At the DFT-PBEsol level, Ruddlesden–Popper Nb<sub>2</sub>SrLi<sub>2</sub>O<sub>7</sub> (I4/mmm) ((001) biaxial strain, ε = +1%) shows an atomic volume of 11.7 Å³/atom. As measured, unstrained Nb2SrLi2O7 (I4/mmm) has a volume of 11.76 Å³/atom (diffraction).